Simulation summary

* NiO (Fm-3m): r2SCAN maximum atomic magnetic moment μ_max 1.57 μB, magnetization 0.00 T, energy change from FM to the most stable non-FM ordering -168 meV per magnetic atom; vs measured: ordered moment = 1.77 μB (rocksalt (cubic), antiferromagnetic, for Ni)